crystal	symmetry	system	observed	theory	theoretical E_g [eV]
NiC₂N₂S₂	No. 12	-	band gap = 2.5 eV (powder, diffuse reflectance)	mBJ	2.70
SrCaAu₂Sb₂	No. 8	-	-	r2SCAN	0.00
VTaNbC₃	No. 44	-	-	r2SCAN	0.00
Ga₅AlP₆	No. 156	-	-	r²SCAN-L	1.67
VNb₂	No. 139	in the VW₂ lattice	-	PBEsol	0.00
Hf3MoSe5Te3	P3m1	-	-	HISS+SOC	0.00
HfGeSe	P4/nmm	-	-	HSE06	0.00
LiCo₂IO₆	No. 146	-	-	r2SCAN	0.80
Pt5Sn2	P4/mmm	-	-	HSE06	0.00
Mg₂SiGeAs₄	No. 82	-	-	evGW0@r²SCAN	1.80
Al₄P₃Sb	No. 121	-	-	HISS	2.04
Al₃As₂Bi	No. 44	in the Al₃As₂Sb lattice	-	HSE06	1.24
Pb₄CdSTe₄	No. 166	ε_[11̄00] = +2%, uniaxial	-	r²SCAN0+SOC	1.08
B1 barium oxide	-	(110) in-plane biaxial strain of +1%	unstrained BaO (NaCl structure, Fm-3m): band gap = 3.98 eV (2 K, direct, at X)	HSE06	3.34
magnesium germanium nitride	No. 166	-	MgGeN2 (Pna21): band gap = 4.28 eV (film, optical transmittance)	r²SCAN50	6.84
Lu₂AgO₂	No. 139	-	-	HSE06	0.00